Calculated properties

Hf1 Mg3 Ni6 Zr2 in Immm, #71 was studied in r2SCAN, where its average distance d_avg from Hf to the 8 nearest atoms equals 2.666 angstrom.
Hg2 Mg2 S3 Se1 in P3m1, #156 was studied in DD-PBE0, where its calculated energy band gap equals 1.29 eV.
Within mBEEF, Nb5 Ru1 in P4/mmm, #123 (-0.8% uniaxial strain along [100]) is found to have a V/N of 16.8 Å³/atom.
α-BIBO in C2, #5 was studied in r2SCAN, where its VRH shear modulus G equals 31.96 GPa, its E_Hill equals 79.41 GPa, its VRH Poisson's ratio equals 0.242, its aggregate compressional wave velocity V_P equals 4.359 km/s and its aggregate shear-wave velocity V_S equals 2.542 km/s.
Se8 Sn1 Zr3 in R-3m, #166 was studied in r2SCAN+D3(BJ), where its V/N equals 26.4 Å³/atom.
SrZn3Al4 in P4/mmm was studied in PET-MAD-S 1.6 (machine-learned potential), where its lowest optical phonon frequency at Γ (imaginary shown as negative) equals 88.48 cm^-1.
Al1 In1 O6 Y2 in Cm, #8 (-2% biaxial strain in the (100) plane) was studied in r2SCAN, where its E(ε) − E(0) equals 9.274 meV per atom and its mean in-plane normal stress in the tension-positive convention equals -5.926 GPa.
Within MS2, K3SbTe3 in R3m is found to have a V/N of 39.4 Å³/atom. When K3SbTe3 (P213) is measured, the volume is 40.09 Å³/atom (diffraction).
La1 Rb1 Se2 in R-3m, #166 was studied in WC, where its calculated energy band gap equals 2.18 eV.
Al4 Fe1 Mn3 in P4/mmm, #123 was studied in PBEsol (remark: doubtful: it relaxed to a cell whose proportions differ from the given one's by over 8%), where its B_0 equals 155 GPa.
Ge6 Mo1 Si5 in P3m1, #156 was studied in MACE-MPA-0 (machine-learned potential), where its formation enthalpy equals 0.22 eV atom⁻¹.
As1 Ga2 In1 P2 in I-4m2, #119 (at 6 GPa) was studied in r2SCAN, where its lattice parameter a equals 3.913 angstrom, its c-axis lattice parameter equals 16.71 angstrom, its theoretical density equals 5.077 g/cm^3, its average nearest-neighbor distance equals 2.368 angstrom, its shortest In–X distance (X in the first shell) equals 2.479 angstrom and its longest In–neighbour distance in the first coordination sphere equals 2.479 angstrom.
Ca4 Cl1 Sb1 Te2 in I4/mmm, #139 was studied in r2SCAN, where its lowest optical phonon frequency at Γ (imaginary shown as negative) equals 32.43 cm^-1, its ε_∞ (isotropic average) equals 5.937 and its mean long-wavelength refractive index equals 2.437.
Ba1 Se4 Sr1 Ti1 in P21/m, #11 was studied in DD-RSH-CAM, where its calculated energy band gap equals 3.24 eV.
Hg4 Mn1 Se2 Te3 in Imm2, #44 was studied in PBEsol (remark: not the ground state), where its net magnetic moment μ equals 0.49 μB per atom.
LaCo3Pd2 in Cmmm (-2% uniaxial strain along [010]) was studied in r2SCAN, where its net magnetic moment μ equals 0.85 μB per atom.
Within r2SCAN, Ca1 Mg2 O8 P2 in P-3, #147 is found to have an electron effective mass of 0.51 m₀.
Within MACE-MPA-0 (machine-learned potential), Ba1 F1 Na1 S1 in P4/nmm, #129 (+1.2% uniaxial strain along [001]) is found to have an E(ε) − E(0) of 0.497 meV per atom and a stress along the uniaxial loading direction (positive for tension) of 0.580 GPa.
HfTe2 in R-3m was studied in rVV10, where its V/N equals 31.8 Å³/atom.
Hf2 S3 Se3 Sn1 in P3m1, #156 (+3% biaxial strain in the (0001) plane, other dimensions held) was studied in B3LYP+SOC, where its calculated E_g (direct) equals 1.687 eV.
Within PBEsol, ScCuS2 in P3m1 is found to have a calculated energy band gap of 0.76 eV. In the lab, it shows a band gap of 2.05 eV (powder, diffuse reflection spectroscopy).
Fe2 W1 in Fd-3m, #227 was studied in r2SCAN, where its V/N equals 12.8 Å³/atom.
Within B1WC, Au2 Ba1 Se2 Sn1 Te2 in C2, #5 is found to have a V/N of 30.8 Å³/atom.
La2SSeH2 in P-3m1 was studied in HISS+SOC, where its calculated energy band gap equals 3.32 eV.
Within LDA, Hf1 Si1 Ta1 in Fmmm, #69 is found to have a formation enthalpy of -0.71 eV atom⁻¹.
Within PBEsol, C1 Nb2 Si1 in Pmn21, #31 is found to have an electrical resistivity at 300 K of 35.6 uOhm cm.
Within vdW-DF3-opt1, Ag1 Cd1 Sc1 Y1 in F-43m, #216 is found to have an average DOS within approximately ±0.2 eV of the Fermi level of 1.010 states/eV per atom and a ⟨v_F⟩ of 3.234 10⁵ m/s.
Ag1 Cu1 Pb1 Se4 Zn1 in I-4, #82 was studied in HSE12 (remark: doubtful), where its calculated energy band gap equals 0.41 eV.
Within rVV10, CH2N4 in P1, #1 is found to have a c-axis lattice parameter of 4.935 angstrom, a theoretical density of 1.621 g/cm^3, an average nearest-neighbor distance of 1.175 angstrom, a shortest N–X distance (X in the first shell) of 1.061 angstrom and a longest N–neighbour distance in the first coordination sphere of 1.370 angstrom. Experiment gives it a = 3.725, b = 4.773, c = 4.936 Å (293 K, X-ray diffraction, on the paper's own axes).
Se2 Sn1 Te2 Zn3 in Amm2, #38 was studied in LDA (remark: doubtful: it includes the strain energy of another functional's geometry), where its formation enthalpy equals -0.36 eV atom⁻¹.
Within HSE06, Hg1 Mn4 S1 Te4 in R3m, #160 (remark: not the ground state) is found to have a net magnetic moment μ of 2.00 μB per atom.
Within r2SCAN, Ca4 Hg1 Pd4 Zn1 in C2/m, #12 is found to have a mean distance d_avg of the 4 nearest atoms from the Hg site of 2.777 angstrom.